| crystal | space group | case | method | remark | result | experiment |
|---|---|---|---|---|---|---|
| intermetallic W2PtPd3 | #25 | - | PET-OMAD-S (machine-learned potential) | without LO-TO splitting | highest Γ-point phonon frequency 220 cm-1 | - |
| intermetallic NiRuAl2 | #119 | - | MACE-MPA-0 (machine-learned potential) | - | formation enthalpy -0.51 eV atom⁻¹ | - |
| intermetallic TaPd2Al | #123 | - | PET-OMat-S (machine-learned potential) | - | isotropic shear modulus μ (Hill approximation) 73.43 GPa; aggregate Young's modulus Y (VRH) 193.4 GPa; single-crystal elastic constant C11 265.1 GPa; single-crystal elastic constant C12 135.8 GPa; single-crystal elastic constant C13 134.8 GPa; single-crystal elastic constant C33 242.1 GPa | - |
| Mo2SnP | Pmn21 | - | PET-MAD-S 1.6 (machine-learned potential) | without LO-TO splitting | highest Γ-point phonon frequency 386 cm-1 | - |
| CaScPO | #51 | - | r2SCAN meta-GGA | - | formation enthalpy -2.37 eV atom⁻¹ | - |
| Cu3TaS3Te | #160 | - | DFT (PBEsol) | - | cell volume per atom 21.2 Å^3/atom | - |
| HfNbN2 (hafnium niobium nitride) | #51 | - | DFT (PBEsol) | - | near-Fermi-level density of states (DOS, window half-width ≈ 0.2 eV) 0.430 states/eV per atom; isotropic shear modulus μ (Hill approximation) 169.2 GPa; aggregate Young's modulus Y (VRH) 428.4 GPa; Hill-averaged Poisson ratio 0.266; longitudinal acoustic velocity (polycrystalline average) 6.826 km s⁻¹; transverse sound velocity v_t of the polycrystalline aggregate 3.855 km s⁻¹ | - |
| Zn6SeS5 | #157 | - | DFT (PBEsol) | - | cell volume per atom 19.7 Å^3/atom | - |
| BaIrPdO6 (barium iridium palladium oxide) | #149 | -2.4% biaxial strain in (0001), no Poisson relaxation | LAK | - | largest atomic spin magnetic moment 1.595 μB | - |
| intermetallic TaVCu6Zn4 | #139 | external pressure of 20 GPa | SOGGA | - | theoretical electronic band gap 0.00 eV | - |
| PbSi2CGe2 | #156 | - | HISS | - | near-Fermi-level density of states (DOS, window half-width ≈ 0.2 eV) 0.016 states/eV per atom; isotropic shear modulus μ (Hill approximation) 68.37 GPa; aggregate Young's modulus Y (VRH) 165.2 GPa; single-crystal elastic constant C11 197.2 GPa; single-crystal elastic constant C12 47.70 GPa; single-crystal elastic constant C13 34.90 GPa | - |
| hcp strontium | #194 | - | vdW-DF2 | - | near-Fermi-level density of states (DOS, window half-width ≈ 0.2 eV) 1.510 states/eV per atom; avg. Fermi velocity v_F 2.136 10⁵ m/s; energy relative to fcc 1.86 meV per atom | - |
| CaSnTe2 (calcium tin telluride) | #12 | - | SCAN | - | theoretical electronic band gap 0.25 eV | - |
| wurtzite ZnS | P63mc | +2% biaxial strain in the (10-10) plane, other dimensions held | r2SCAN meta-GGA | - | theoretical electronic band gap 2.53 eV | unstrained ZnS (2H, P63mc): band gap 3.91 eV (2 K, gap at Gamma) |
| Sc3FeO | Pm-3m | -1% biaxial strain in the (111) plane | DFT (PBEsol) | without LO-TO splitting | highest Γ-point phonon frequency 513 cm-1 | - |
| LuC3O6H3 | R3m | - | HSE06 hybrid DFT | doubtful: it includes the strain energy of another functional's geometry | formation enthalpy -1.47 eV atom⁻¹ | - |
| intermetallic HfTaIr4Zn2 | #123 | - | HISS | - | theoretical electronic band gap 0.00 eV | - |
| titanium(II) bromide | #160 | - | PET-OMat-S+D3(BJ) (machine-learned potential) | - | cell volume per atom 22.3 Å^3/atom | - |
| Sr2CuInO3S | #129 | +1.6% biaxial strain in (001), no Poisson relaxation | HSE06 hybrid DFT | without LO-TO splitting | highest Γ-point phonon frequency 611 cm-1 | - |
| Heusler ScCu2In | Fm-3m | - | DFT (PBEsol) | - | cell volume per atom 15.8 Å^3/atom | volume 16.09 Å³/atom (diffraction) |
| Rb2CsIrO6 | Fm-3m | - | r2SCAN meta-GGA | doubtful | hole eff. mass (directional harmonic avg.) 7.645 m₀ | - |
| SnSTe | C2/m | -1.6% biaxial strain in the (100) plane | r2SCAN+rVV10 | - | lowest zone-centre optic mode frequency (negative when imaginary) 60.86 cm-1 | - |
| K2MgSiTe4 | #82 | - | r2SCAN meta-GGA | - | theoretical electronic band gap 1.99 eV | - |
| intermetallic Mg2Zn3Al | #166 | +1.6% isotropic strain within the (0001) plane | N12 | - | cell volume per atom 17.1 Å^3/atom | - |